compound & symmetry & system & experiment & functional & remark & result \\
\hline
Au$_{3}$BaLi$_{2}$ & Cmcm & - & - & r2SCAN+rVV10 & - & mean atomic volume 21.6 Å³/atom \\
MgAs$_{4}$ & P4$_{1}$2$_{1}$2 & (113) surface plane & - & r2SCAN+rVV10 & may be polar & specific surface energy 0.88 J/m2 \\
Al$_{4}$Mo$_{3}$Ge$_{2}$ & C2 & - & - & r²SCAN & - & calculated band gap E$_{g}$ 0.00 eV \\
Ag2CdGaSe4 & Pmn21 & - & - & r2SCAN+rVV10 & - & magnetic moment 0.00 Bohr magnetons per atom \\
NaCsS$_{3}$ & Cmc2$_{1}$ & - & - & the study of doping limits (r2SCAN+rVV10, against HSE06's band edges) & - & Fermi-level limit for hole doping, measured upward from the top of the valence band -0.23 eV \\
HfTeSe$_{4}$ & P2/m & - & - & r2SCAN+D4 & with spin-orbit coupling & formation energy ΔE$_{cp}$ relative to the most competing phases 34 meV atom⁻¹ \\
Sn$_{16}$CdSr$_{15}$O$_{48}$ & I-42m & - & - & HSE & - & calculated fundamental gap including spin–orbit effects 3.48 eV; D$_{calc}$ 6.47 g/cm^3; formation energy ΔE$_{cp}$ relative to the most competing phases 9 meV atom⁻¹ \\
AlFe$_{5}$Mn$_{2}$ & R-3m & (10-17) surface plane & - & r²SCAN & - & E$_{vac}$ − E$_{F}$ 3.74 eV \\
SbAsS$_{3}$ & P2$_{1}$/c & neutral $\mathrm{V_{S}}$ defect & - & r2SCAN+rVV10 & - & vacancy-induced Δμ$_{tot}$ 0.00 Bohr magnetons \\
BeY$_{2}$C$_{2}$ & I4/mmm & (103) surface plane & - & r2SCAN+rVV10 & - & specific surface energy 1.59 J/m2 \\
ordered ZnGe$_{0.5}$Si$_{0.5}$N$_{2}$ & Pmn2$_{1}$ & - & - & r²SCAN & - & D$_{calc}$ 5.54 g/cm^3; formation energy ΔE$_{cp}$ relative to the most competing phases 40 meV atom⁻¹; atomisation energy per atom 4.44 eV atom⁻¹ \\
nevskite (BiSe) & P-3m1 & - & BiSe (Fm-3m): volume = 26.87 Å³/atom (diffraction) & r2SCAN+D4 & - & mean atomic volume 30.4 Å³/atom \\
NiAs-type SnCu & - & - & - & r2SCAN+rVV10 & - & D$_{calc}$ 8.26 g/cm^3; formation energy ΔE$_{cp}$ relative to the most competing phases -10 meV atom⁻¹; atomisation energy per atom 3.82 eV atom⁻¹; electronic DOS g(E$_{F}$) 0.31 per eV per atom \\
Pd$_{15}$P$_{2}$ & R-3 & (3-1-21) surface plane & - & r²SCAN & - & specific surface energy 1.49 J/m2 \\
Pd$_{5}$Fe$_{4}$ & I4/mmm & (301) surface plane, slab: large & - & learned potential, on a structure that it relaxed and DFT didn't & - & hydrogen adsorption energy predicted by a machine-learning interatomic potential on a structure optimised by the potential rather than by DFT -0.42 eV; sulfur adsorption energy predicted by a machine-learning interatomic potential on a structure optimised by the potential rather than by DFT -1.93 eV; hydrogen adsorption energy minus sulfur adsorption energy from a machine-learning force field (MLFF), on an MLFF-optimised structure not optimised by DFT 1.50 eV \\
Al$_{3}$Pd$_{5}$ & I4/mmm & (101) surface plane & - & r²SCAN & - & E$_{vac}$ − E$_{F}$ 4.61 eV \\
MgRb$_{2}$O$_{2}$ & Ibam & (010) surface plane & - & HSE06, as a correction to r2SCAN+rVV10 & about 0.9 eV less on a face of like energy & HSE06 E$_{vac}$ − E$_{VBM}$ at the most stable surface 3.10 eV; HSE06 electron affinity -1.01 eV \\
InZn$_{2}$AgTe$_{4}$ & I-42m & (001) surface plane & - & r2SCAN+rVV10 & - & specific surface energy 0.47 J/m2 \\
Sr2Bi2Se5 & Pnma & (100) surface & - & r2SCAN+rVV10 & - & specific surface energy 0.41 J/m2 \\
Ca$_{2}$Sb$_{2}$O$_{7}$ & Fd-3m & - & - & HSE & or more & smallest HSE06-calculated vertical energy difference between the electron band and the next band near the CB edge 3 eV \\
Ni$_{6}$NbTe$_{2}$ & I4mm & - & - & r²SCAN & - & elastic shear modulus 52 GPa; elastic modulus (E) 137 GPa \\
Sr$_{3}$Se$_{2}$O$_{9}$ & P6$_{3}$/mmc & - & - & HSE & - & calculated band gap E$_{g}$ 3.95 eV \\
Sr$_{3}$SiO$_{5}$ & I4/mcm & - & - & r²SCAN & - & equilibrium crystal shape (ECS) elongation 1.07; degree of flatness of the equilibrium particle shape 1; relative area of the most exposed facet family in the Wulff construction 40 %; weighted surface energy γ̄ (Wulff shape) 1.06 J/m2; E$_{f}$ of a 5 nm nanoparticle -3.098 eV atom⁻¹; particle sphericity from the Wulff construction 0.94 \\
EuB$_{2}$O$_{4}$ & Pbcn & - & - & HSE & - & calculated band gap E$_{g}$ 2.47 eV \\
Mn$_{12}$Th$_{2}$P$_{7}$ & P-6 & - & - & r2SCAN+rVV10 & - & magnetic moment 0.00 Bohr magnetons per atom \\
ordered Hf$_{0.5}$Ti$_{0.5}$C & R-3m & - & - & r²SCAN & - & equilibrium crystal shape (ECS) elongation 1; degree of flatness of the equilibrium particle shape 1.005; relative area of the most exposed facet family in the Wulff construction 100 %; weighted surface energy γ̄ (Wulff shape) 1.77 J/m2; E$_{f}$ of a 5 nm nanoparticle -0.800 eV atom⁻¹; particle sphericity from the Wulff construction 0.81 \\
BaIrF6 & R-3 & - & - & r²SCAN & - & elastic shear modulus 25 GPa; elastic modulus (E) 63 GPa \\
V2Se3S & P-6m2 & - & - & r2SCAN+rVV10 & the magnetic order is undecided & magnetic moment 0.00 Bohr magnetons per atom \\
GaSc$_{15}$Mg$_{8}$O$_{32}$ & R-3m & - & - & r2SCAN0 & - & formation enthalpy -3.55 eV atom⁻¹ \\
ordered Mg$_{0.25}$Cd$_{0.25}$Zn$_{0.5}$Se & I-4 & - & - & an optimally tuned hybrid (PBE-based, with a spin-orbit correction) & - & calculated energy difference ΔE$_{g}$ between the smallest direct and fundamental band gaps using the optimally tuned (OT) hybrid 0.00 eV \\
Bi$_{2}$Mg$_{2}$Ba & P-3m1 & - & volume = 33.63 Å³/atom (diffraction) & r²SCAN & - & mean atomic volume 34.3 Å³/atom \\
In$_{2}$Sr$_{3}$O$_{6}$ & I4/mmm & - & - & r²SCAN & - & mean atomic volume 15.7 Å³/atom \\